Crystal  Space group  Case  experimental value  Functional  Electron affinity [eV]
zinc-blende ZnSe  F-43m  (110) surface, 14.2 Å film  electron affinity = 4.12 eV ((110) face, photoemission ionisation energy minus band gap)  HSE06@PBE  3.84